TaZrC₂ [P4/mmm, no. 123], (1,1) superlattice by DFT (PBEsol) (remark: doubtful) → density of states within about 0.4 eV of the Fermi energy 0.278 states/eV per atom
diplatinum silicide (Pt₂Si) [I4/mmm, no. 139] by PW91 → density of states within about 0.2 eV of the Fermi energy 0.246 states/eV per atom, ⟨vF⟩ 10.59 10⁵ m/s
sodium yttrium sulfide (NaYS₂) [R3̄m, no. 166], at 0.5 GPa by DFT (PBEsol) → B0 51 GPa
cubic Laves phase Ru₂La by DFT (PBE) → average volume per atom 19.1 Å3/atom; vs expt.: volume = 19.10 Å³/atom (diffraction)
CsBr₂F [P4/mmm, no. 123], biaxially strained by +3% in the (001) plane, cell otherwise fixed by AM05 → calculated electronic band gap 1.65 eV
sinoite (disilicon dinitride oxide), at 4 GPa by DFT (PBEsol) → calculated electronic band gap 5.22 eV
fluorite-type titanium hydride by r2SCAN meta-GGA (remark: doubtful: the cell is unstable against strain in DFT) → single-crystal elastic constant C11 104.2 GPa, single-crystal elastic constant C12 171.2 GPa, single-crystal elastic constant C44 -38.25 GPa
C15 Ni₂Y by DFT (PBEsol) → electron-phonon coupling strength λ 0.141, electron mean free path at 300 K 10.90 nm
CdZnTe2 [R3m] by DFT (PBEsol) → calculated electronic band gap 0.71 eV
NiTiGe [F4̄3m, no. 216], constrained to the TiNiSb lattice by DFT (PBEsol) → mean nearest-neighbour distance 2.543 angstrom, Ge-site bond length averaged over the 4 nearest neighbours 2.543 angstrom
β-mercury sulfide [F4̄3m, no. 216] by DFT (PBEsol) (remark: doubtful) → αV/3 (300 K) 2.818 ppm/°C, overall Grueneisen parameter (T = 300 K) 0.334; vs expt.: linear thermal expansion coefficient = 7.7 10⁻⁶/K (zincblende, 300 K)
copper(I) bromide (CuBr) [P6₃mc, no. 186] by DFT (PBEsol) → electron effective mass 0.12 mₑ; vs expt.: CuBr (F-43m): electron mass = 0.28 m_e